First-principles data

Crystal & Space group & System & Functional & Remark & Result & measured \\
\hline
Al$_2$PdLi & Fm$\bar{3}$m, #225 & at 5 GPa & DFT-r2SCAN & - & elastic constant C$_{44}$ 117.5 GPa; isotropic Poisson ratio (VRH) 0.279; polycrystalline longitudinal sound velocity 6.667 km s⁻¹; polycrystalline transverse sound velocity 3.691 km s⁻¹; Θ$_D$ (elastic) 515.6 K & - \\
V$_2$Zn$_2$CoO$_8$ & C2/c, #15 & - & PBE+U & - & ΔH$_f$ -1.98 eV per atom & - \\
Al3AsSb2 & Imm2 & -3% biaxial strain in the (001) plane, other dimensions held & DFT-PBE & - & lowest Γ-point phonon frequency excluding acoustic modes (imaginary reported as negative) 58.45 1/cm & - \\
RbCdF3 & Pm-3m & on the lattice of RbZnF3 & PET-MAD-S 1.6 (machine-learned potential) & - & lowest Γ-point phonon frequency excluding acoustic modes (imaginary reported as negative) -65.64 1/cm & - \\
ordered CdS$_{0.5}$Se$_{0.5}$ & P$\bar{4}$m2, #115 & - & HSE06@PBE & - & calculated band gap E$_g$ 1.50 eV & - \\
Sr2TiRuO6 & P4/mmm & - & DFT-PBEsol & - & ΔH$_f$ -2.61 eV per atom & - \\
ordered PtSi$_{0.25}$Ge$_{0.75}$ & I4mm, #107 & - & MACE-MPA-0 (machine-learned potential) & - & elastic constant C$_{44}$ 26.71 GPa; isotropic Poisson ratio (VRH) 0.379; polycrystalline longitudinal sound velocity 3.989 km s⁻¹; polycrystalline transverse sound velocity 1.763 km s⁻¹; Θ$_D$ (elastic) 236.3 K & - \\
body-centered tetragonal ZnO & - & - & DFT-PBE & - & volume per atom 13.1 Å³ per atom & ZnO (P63mc): volume = 11.90 Å³/atom (298 K, diffraction) \\
Sr4BiNbO8 & C2/m & - & DFT-PBE & doubtful & average electron effective mass 2.53 m_0 & - \\
ordered Cd$_{0.5}$Zn$_{0.5}$Te & P$\bar{4}$m2, #115 & -3% biaxial strain in the (001) plane & DFT-PBE & without LO-TO splitting & maximum zone-center phonon frequency (no LO-TO splitting) 173 1/cm & - \\
Mg$_3$B$_2$VO$_8$ & Pmc2$_1$, #26 & - & DFT-r2SCAN & - & largest atomic spin magnetic moment 1.030 Bohr magnetons & - \\
Ga$_2$InN$_3$ & P3m1, #156 & +3% biaxial strain in the (0001) plane & HSE06@PBE & - & calculated band gap E$_g$ 1.41 eV & - \\
In5N2Sb2As & C2 & - & DFT-r2SCAN & doubtful & DOS within ~0.2 eV of E$_F$ 0.014 states/eV per atom & - \\
ordered In$_{0.5}$Ga$_{0.5}$S$_{0.5}$Te$_{0.5}$ & Pm, #6 & - & AM05 & - & calculated band gap E$_g$ 1.10 eV & - \\
Si$_2$N$_2$O & Cmc2$_1$, #36 & +1% biaxial strain in the (001) plane & DFT (LDA) & - & volume per atom 11.9 Å³ per atom & unstrained Si2N2O (Cmc21): volume = 11.81 Å³/atom (diffraction) \\
ZrMoSe$_4$ & P$\bar{6}$m2, #187 & +2% biaxial strain in the (0001) plane & GFN1-xTB (tight binding) & doubtful: it relaxed to a cell whose proportions differ from the given one's by over 8%; without LO-TO splitting & maximum zone-center phonon frequency (no LO-TO splitting) 259 1/cm & - \\
rock salt InAs & Fm$\bar{3}$m, #225 & - & RPBE & - & elastic constant C$_{44}$ 16.30 GPa; isotropic Poisson ratio (VRH) 0.308; polycrystalline longitudinal sound velocity 3.721 km s⁻¹; polycrystalline transverse sound velocity 1.959 km s⁻¹; Θ$_D$ (elastic) 225.0 K & InAs (F-43m): Poisson's ratio = 0.28 (polycrystal), longitudinal speed of sound = 4.2 km/s, transverse speed of sound = 2.35 km/s; InAs (sphalerite, F-43m): Debye temperature = 249 K \\
Bi$_2$TeO$_6$ & Cmce, #64 & - & HSE06@PBE & - & calculated band gap E$_g$ 2.55 eV & - \\
LaI$_2$ & I4/mmm, #139 & - & vdW-DF-cx & - & ρ$_{0λ}$ within the basal plane 25.95 10⁻¹⁶ Ω m²; ρλ along the c-axis 260.6 10⁻¹⁶ Ω m² & - \\
κ-Fe3AlC & Pm-3m & - & DFT (LDA) & - & DOS within ~0.2 eV of E$_F$ 1.091 states/eV per atom; DOS spin polarization near E$_F$ -47.18 %; largest atomic spin magnetic moment 0.374 Bohr magnetons & - \\
ordered ZnSi$_{0.5}$Ge$_{0.5}$P$_2$ & Pc, #7 & +2.4% biaxial strain in the (010) plane & DFT-r2SCAN & - & strain energy per atom 13.18 meV/atom; average in-plane normal stress (+ tensile, − compressive) 4.392 GPa & - \\
ordered Sn$_3$Mg$_{0.5}$Zn$_{0.5}$O$_4$ & - & 2D sheet, +4% biaxial strain in its plane & DFT-r2SCAN & - & hole effective mass m$_h$* harmonically averaged over directions 3.958 m_0; strain energy per atom 29.72 meV/atom; average in-plane stress (tensile positive) 3.131 N/m & - \\
Cu2CdSnO4 & P-3m1 & +1.6% biaxial strain in the (11-20) plane, other dimensions held & DFT-r2SCAN & - & strain energy per atom 6.254 meV/atom; average in-plane normal stress (+ tensile, − compressive) 4.440 GPa & - \\
MnZnO2 & I41/amd & - & MACE-MPA-0 (machine-learned potential) & - & elastic constant C$_{44}$ 79.86 GPa & - \\
SnSSe & R3m, #160 & - & rev-vdW-DF2 & doubtful: it relaxed to a cell whose proportions differ from the given one's by over 8% & volume per atom 24.1 Å³ per atom & - \\
AlFe$_2$Cr & Fm$\bar{3}$m, #225 & - & DFT-PBEsol & doubtful & lowest Γ-point phonon frequency excluding acoustic modes (imaginary reported as negative) 226.8 1/cm & - \\
NaPF$_4$ & Cmcm, #63 & on the lattice of NaBF4 & DFT-r2SCAN & - & calculated band gap E$_g$ 3.28 eV & - \\
Cs4WSeO6 & P3 & - & PET-MAD-S 1.6 (machine-learned potential) & - & elastic constant C$_{44}$ 5.51 GPa; isotropic Poisson ratio (VRH) 0.359; polycrystalline longitudinal sound velocity 2.656 km s⁻¹; polycrystalline transverse sound velocity 1.245 km s⁻¹; Θ$_D$ (elastic) 139.9 K & - \\
PtSnSe$_4$ & - & 2D sheet, +2.25% biaxial strain in its plane & rVV10 & - & calculated band gap E$_g$ 0.91 eV & - \\
InGaAl2O6 & R3 & +1.6% biaxial strain in the (0001) plane & DFT-PBE & - & volume per atom 10.2 Å³ per atom & - \\
ReNbS$_4$ & P$\bar{6}$m2, #187 & - & rev-vdW-DF2 & - & mass density 6.141 g/cm³; average nearest-neighbor distance ⟨d$_{NN}$⟩ 2.435 Å; a-axis lattice constant 3.283 Å; lattice parameter c 11.80 Å; mean Nb-site bond distance (CN = 6) 2.467 Å & - \\
NiCoSi$_4$ & R$\bar{3}$m, #166 & +1.5% uniaxial strain along [11-20] & MACE-MPA-0 (machine-learned potential) & - & volume per atom 13.2 Å³ per atom & - \\